DFT results

* NaSmP<sub>2</sub>S<sub>6</sub> in P2<sub>1</sub>/c: revTPSS length of lattice vector a 11.797 Å, lattice parameter b 7.382 Å, lattice constant c 11.081 Å, angle between the a and c axes 112.60 deg
* monoclinic WO<sub>2</sub>: PBEsol length of lattice vector a 5.564 Å, lattice parameter b 4.896 Å, lattice constant c 5.655 Å, angle between the a and c axes 120.88 deg; vs experiment: a = 4.86, c = 2.77 Å (distorted rutile, rutile-type subcell of distorted form, on the paper's own axes)
* CsSmCdSe<sub>3</sub> in Cmcm: r²SCAN+D4 length of lattice vector a 4.319 Å, lattice parameter b 15.956 Å, lattice constant c 11.267 Å; vs experiment: a = 4.3, b = 15.779, c = 11.201 Å (153 K, diffraction, on the paper's own axes)
* hcp Ho: HSEsol length of lattice vector a 3.554 Å, lattice constant c 5.671 Å; vs experiment: a = 3.577, c = 5.616 Å
* orthorhombic WTe<sub>2</sub>: revPBE+D3 length of lattice vector a 3.471 Å, lattice parameter b 6.243 Å, lattice constant c 13.163 Å; vs experiment: a = 6.282, b = 3.496 Å (orthorhombic Td, (literature setting, quoted experimental lattice constant, on the paper's own axes)
* C15 HfZn<sub>2</sub> in Fd-3m: MS2 length of lattice vector a 7.212 Å; vs experiment: a = 7.32 Å (experimental value quoted from Drašner and Blažina)
* hcp Re: BEEF-vdW length of lattice vector a 2.777 Å, lattice constant c 4.487 Å; vs experiment: a = 2.761, c = 4.458 Å (hcp, X-ray diffraction)
* SrGe<sub>2</sub> in P-3m1: HSE06+D3 length of lattice vector a 4.056 Å, lattice constant c 5.068 Å; vs experiment: a = 4.104, c = 5.165 Å (diffraction)
* CsCl-type TlBr: RPBE length of lattice vector a 4.203 Å; vs experiment: a = 3.97 Å (CsCl type, 298 K)
* orthorhombic PrScO<sub>3</sub>: r²SCAN+D3 length of lattice vector a 5.794 Å, lattice parameter b 8.027 Å, lattice constant c 5.603 Å; vs experiment: a = 5.78, b = 8.024, c = 5.607 Å (orthorhombic perovskite, Pnma setting, powder X-ray diffraction, on the paper's own axes)
* MnNb2O6 in Pbcn: HSE06+D3 (remark: D3 may have made this false) length of lattice vector a 14.350 Å, lattice parameter b 5.720 Å, lattice constant c 5.034 Å; vs experiment: a = 14.424, b = 5.761, c = 5.084 Å (diffraction, on the paper's own axes)
* SrMgF4 in P21: SCAN length of lattice vector a 7.422 Å, lattice parameter b 16.806 Å, lattice constant c 7.749 Å, angle between the a and c axes 104.98 deg
* Li<sub>2</sub>In<sub>2</sub>SiS<sub>6</sub> in Cc: optB88-vdW length of lattice vector a 12.174 Å, lattice parameter b 7.019 Å, lattice constant c 12.175 Å, angle between the a and c axes 110.35 deg; vs experiment: a = 12.074, b = 7.022, c = 12.08 Å (single crystal, 296 K, single-crystal diffraction, on the paper's own axes)
* trigonal SbI<sub>3</sub>: optB88-vdW length of lattice vector a 7.479 Å, lattice constant c 20.706 Å; vs experiment: a = 7.466, c = 20.89 Å (BiI3 type, rhombohedral, hexagonal axes)
* rock-salt LaSe in Fm-3m: MS2 length of lattice vector a 6.060 Å; vs experiment: a = 6.063 Å (X-ray diffraction)
* hP12-WB2 in P63/mmc: PBEsol length of lattice vector a 3.000 Å, lattice constant c 13.947 Å; vs experiment: a = 2.983, c = 13.879 Å (X-ray diffraction)
* CsGeI<sub>3</sub> in R3m: RPBE (remark: it relaxed far from the starting structure) length of lattice vector a 8.834 Å, lattice constant c 13.470 Å; vs experiment: a = 8.358, c = 10.61 Å (293 K, diffraction)
* AlB2-type ZrB<sub>2</sub> in P6/mmm: MS2 length of lattice vector a 3.148 Å, lattice constant c 3.556 Å; vs experiment: a = 3.169, c = 3.53 Å
* CdCl2-type NiI<sub>2</sub>: PBE0 length of lattice vector a 3.970 Å, lattice constant c 22.304 Å; vs experiment: a = 3.892 Å (CdCl2 type)
* tetragonal Mo<sub>5</sub>Si<sub>3</sub>: vdW-DF2 length of lattice vector a 9.852 Å, lattice constant c 5.028 Å; vs experiment: a = 9.62, c = 4.9 Å (pure, not carbon-stabilised)
* pyrochlore La<sub>2</sub>Hf<sub>2</sub>O<sub>7</sub> in Fd-3m: rVV10 length of lattice vector a 10.875 Å; vs experiment: a = 10.792 Å (polycrystal, 295 K, synchrotron X-ray diffraction)
* B2 YRh in Pm-3m: BLYP length of lattice vector a 3.483 Å; vs experiment: a = 3.407 Å (B2 (CsCl type), superlattice lines not detected)
* γ-CuBr: vdW-DF3-opt2 length of lattice vector a 5.661 Å; vs experiment: a = 5.691 Å (sphalerite, 298 K)
* NaCaB<sub>5</sub>O<sub>6</sub>(OH)<sub>6</sub>·5H<sub>2</sub>O in P-1: r²SCAN+rVV10 length of lattice vector a 6.563 Å, lattice parameter b 8.670 Å, lattice constant c 12.661 Å, unit-cell parameter α 105.46 deg, angle between the a and c axes 90.37 deg, interaxial angle gamma 108.47 deg
* FeCr<sub>2</sub>O<sub>4</sub> in Fd-3m: PBE+D3 (remark: D3 may have made this false) length of lattice vector a 8.324 Å; vs experiment: a = 8.37 Å (H1_1 (spinel type), diffraction)
* hexagonal CuSe: RPBE length of lattice vector a 4.080 Å, lattice constant c 17.789 Å; vs experiment: a = 3.94, c = 17.25 Å (klockmannite, approximately B18 type, subcell; superstructure a'=12a)
* full-Heusler Ru<sub>2</sub>MnGe: r²SCANh length of lattice vector a 5.967 Å; vs experiment: a = 5.985 Å (L21, 298 K)
* 6H-perovskite Ba<sub>3</sub>ZnSb<sub>2</sub>O<sub>9</sub>: r²SCAN+D3 length of lattice vector a 5.841 Å, lattice constant c 14.441 Å; vs experiment: a = 5.854, c = 14.45 Å (diffraction)
* Ba2YTaO6 in Fm-3m: B3LYP length of lattice vector a 8.523 Å; vs experiment: a = 8.42 Å (laboratory powder X-ray diffraction)
* PbO in P4/nmm: BLYP (remark: it relaxed far from the starting structure) length of lattice vector a 4.126 Å, lattice constant c 11.361 Å; vs experiment: a = 3.964 Å (litharge (red, α, B10 type))
* GaAs: SCAN length of lattice vector a 5.661 Å; vs experiment: a = 5.65 Å (300 K)
* demicheleite-(Cl) (BiSCl): PBE0 (remark: it relaxed far from the starting structure) length of lattice vector a 7.694 Å, lattice parameter b 3.975 Å, lattice constant c 11.267 Å; vs experiment: a = 7.7, b = 4, c = 9.87 Å (diffraction, on the paper's own axes)